compound & space group & system & theory & remark & result & measured \\
\hline
ordered Mg$_{0.5}$Zn$_{0.5}$O & Pmn2$_{1}$ & neutral Zn vacancy, 32-atom supercell under +0.8% (001) biaxial strain ({0001} of the parent hexagonal lattice) & PBEsol+D3(BJ) & - & M$_{tot}$ per cell 2 Bohr magnetons; largest local magnetic moment (spin contribution) 0.527 Bohr magnetons & - \\
AlInCu$_{2}$O$_{4}$(10$\bar{1}$0) surface & P$\bar{3}$m1 & film thickness 13.3 Å & PBE+D3(BJ) & - & conduction band minimum below the vacuum level 4.39 eV & - \\
vulcanite cupric telluride & Pmmn & two-dimensional (2D) nanosheet, 1 layer thick & optB86b-vdW & - & workfunction 4.70 eV & - \\
MoTiSi$_{4}$ & F222 & - & RPBE & - & electronic density of states near the Fermi level (within about 0.2 eV) 0.358 states/eV per atom & - \\
Fe$_{2}$PBr & P4mm & two-dimensional (2D) nanosheet, 2-layer slab & PBE+D3(BJ) & - & electronic density of states near the Fermi level (within about 0.2 eV) 0.653 states/eV per atom; near-E$_{F}$ spin polarization -13.23 %; largest local magnetic moment (spin contribution) 2.258 Bohr magnetons & - \\
Ru$_{4}$LaP$_{12}$ & Im$\bar{3}$ & neutral Xe at an interstitial site, 34 atoms per supercell & DFT (r2SCAN) & - & maximum displacement of a host atom from its unrelaxed position 1.346 Å & - \\
PtPdNa$_{4}$As$_{4}$ & C2/m & - & DFT (PBEsol) & - & electronic density of states near the Fermi level (within about 0.4 eV) 0.181 states/eV per atom & - \\
PdTiSi$_{2}$ & Pmc2$_{1}$ & - & DFT (PBE) & - & softest optical mode frequency at q = 0 (negative if unstable) 85.80 1/cm & - \\
rhombohedral AlBiO$_{3}$(11$\bar{2}$0) surface & - & film thickness 5.4 Å & PBE+D3(BJ) & - & computed E$_{gap}$ 2.43 eV & - \\
In$_{3}$AlSr$_{2}$S$_{8}$ & Pm & - & PET-OMat-S+D3(BJ) (machine-learned potential) & - & V/N 24.8 Å3/atom & - \\
Ga$_{2}$Al$_{2}$As$_{3}$Sb & Pmm2 & - & rSCAN & - & electron effective mass m* 0.15 m_0 & - \\
Ru4GeSi3 & R3 & neutral Ru vacancy (next to 1 Ge, 6 Ru and 6 Si), 32-atom cell, from the pure elements & DFT (PBEsol) & - & energy of formation 1.55 eV & - \\
ZnMg$_{2}$Cl$_{6}$ & - & substitutional S on the Cl site (next to 1 Mg and 2 Zn) in a sheet, 1 of 18 replaced & HSE06@PBE & doubtful & conduction band minimum below the vacuum level 6.42 eV & - \\
MoHfN$_{2}$ & P$\bar{6}$m2 & - & AM05 & - & electronic density of states near the Fermi level (within about 0.2 eV) 0.436 states/eV per atom; Fermi-surface average of v$_{F}$ 4.631 10⁵ m/s & - \\
lead monoselenide & Cmcm & - & DFT (r2SCAN) & doubtful: it includes the strain energy of another functional's geometry & ΔH$_{f}$ -0.64 eV/atom & PbSe (Fm-3m): formation enthalpy -102.9 kJ/mol (298 K) \\
BiSbSeTe2 & R3m & sheet, 2 layers & PBE+D3 & - & computed direct gap E$_{g}$,dir 0.472 eV & - \\
TiTaSi4 & C2/m & (110) surface, 10.3 Å film & DFT (r2SCAN) & - & workfunction 3.62 eV & - \\
YAlScGaN4 & Cm & - & DFT (r2SCAN) & - & V/N 11.9 Å3/atom & - \\
TiWCu & P3m1 & - & DFT (r2SCAN) & - & electronic density of states near the Fermi level (within about 0.4 eV) 0.978 states/eV per atom & - \\
orthorhombic zinc germanium dinitride(100) surface & Pna2$_{1}$ & film thickness 10.8 Å & HSE06@PBE & - & computed direct gap E$_{g}$,dir 2.381 eV & bulk ZnGeN2 (orthorhombic, Pna21): band gap 3.3 eV \\
ordered In$_{0.5}$Al$_{0.5}$N(100) surface & Pmn2$_{1}$ & film thickness 9.9 Å & DFT (PBEsol) & - & average distance from each atom to its closest neighbor 1.918 Å; separation of the film's two opposite outermost atomic planes 8.646 Å; minimum interatomic distance 1.789 Å & - \\
ordered W$_{0.5}$Mo$_{0.5}$S$_{2}$ & C2/m & two-dimensional (2D) nanosheet, 3-layer slab & HSE06@PBE & - & computed direct gap E$_{g}$,dir 2.067 eV & bulk W0.5Mo0.5S2 (alloy, P63/mmc): smallest direct gap 1.85 eV (photoluminescence) \\
AlNbTiC & P$\bar{6}$m2 & substitutional N on the C site, x_N = 25% & DFT (PBE) & - & electronic density of states near the Fermi level (within about 0.4 eV) 0.385 states/eV per atom & - \\
Ge2TeSe & Pmc21 & sheet, 2 layers & rev-vdW-DF2 & doubtful: the cells may differ in a second way, such as a distortion that only some of them made, so their differences needn't come from the stated change & electron effective mass m* 0.15 m_0 & - \\